Calculated properties

At the DFT-LDA level, δ′-NbN (uniaxial strain ∥ [0001]: +1.6%) shows a lowest zone-center optical phonon frequency (negative if imaginary) of 184.3 1/cm.
At the r²SCAN level, tetragonal SrPtSi3 [#107] shows a ρλ along the c-axis of 19.86 10⁻¹⁶ Ω m².
According to TPSS, hexagonal TaInS2 [#187] (uniaxial strain ∥ [0001]: +2.4%) (remark: doubtful) has a strain energy E_s of 4.605 meV atom⁻¹.
According to HSE, rhombohedral Pb3Ge4 [#166] has a calculated energy gap of 0.00 eV.
According to vdW-DF3-opt2, tetragonal NbAs [#109] (under biaxial strain of +2% in the (110) plane, other dimensions fixed) has a strain energy E_s of 16.58 meV atom⁻¹ and a ⟨σ_∥⟩ (tension positive) of 7.587 GPa.
At the HSE level, tetragonal YLu3Zn2In2 [#107] shows an incompressibility of 64 GPa.
At the r²SCAN level, Mg4HgSSe4 [R3m] shows an E_f of -1.25 eV per atom.
At the SOGGA11 level, cubic Hg4TeS3 [#215] shows a calculated energy gap of 0.19 eV.
According to HSE, monoclinic PbSnSeTe [#12] has a calculated energy gap of 0.45 eV.
According to PET-OMAD-S+D3(BJ) (machine-learned potential), trigonal CaMg2Bi2 [#164] has a mean phonon thermal conductivity κ_ph at a temperature of 300 K of 4.734 W/m·K, a phonon thermal conductivity perpendicular to the c-axis at room temperature of 4.577 W/m·K, a κ_L,c(300 K) of 5.048 W/m·K and an average lattice thermal conductivity of the isotopically pure crystal at room temperature of 4.751 W/m·K. In experiments on CaMg2Bi2 (P-3m1), the thermal conductivity is 2.9 W/(m K) (polycrystal, 302 K, less the electrons' part) and the thermal conductivity is 2.91 W/(m K) (polycrystal, 295 K, less the electrons' part, measured total less Wiedemann-Franz electronic part).
According to MS-PBEl, monoclinic VMoSi4 [#12] has an electronic density of states near the Fermi level (within about 0.4 eV) of 0.330 states/eV per atom.
At the GGA-PBEsol level, trigonal Y3TeS2 [#164] shows a phonon-limited basal-plane resistivity at room temperature of 41.36 uOhm cm, a ρ_c (phonon-limited, 300 K) of 58.57 uOhm cm, a dimensionless electron–phonon coupling λ_el-ph of 0.586 and an electron MFP at room temperature of 3.742 nm.
According to GGA-PBEsol, cubic MgLaCuGa [#216] has an elastic constant C44 of 30.16 GPa, an isotropically averaged Drude plasma energy of 4.914 eV, a direction-averaged ρλ of 13.55 10⁻¹⁶ Ω m², a polycrystalline Poisson's ratio ν (Hill average) of 0.311, a longitudinal sound velocity v_l (polycrystalline) of 4.146 km/s and a polycrystalline transverse sound velocity of 2.172 km/s.
According to r²SCAN, monoclinic Mg3HfZr2N6 [#12] has an average distance between Zr and its 6 nearest neighbours of 2.220 Å.
According to GGA-PBEsol, monoclinic Cu2InAlO4 [#10] has an incompressibility of 155 GPa.
At the GGA-PBEsol level, rhombohedral Rb2InBiCl6 [#146] shows an electron band mass of 0.58 mₑ.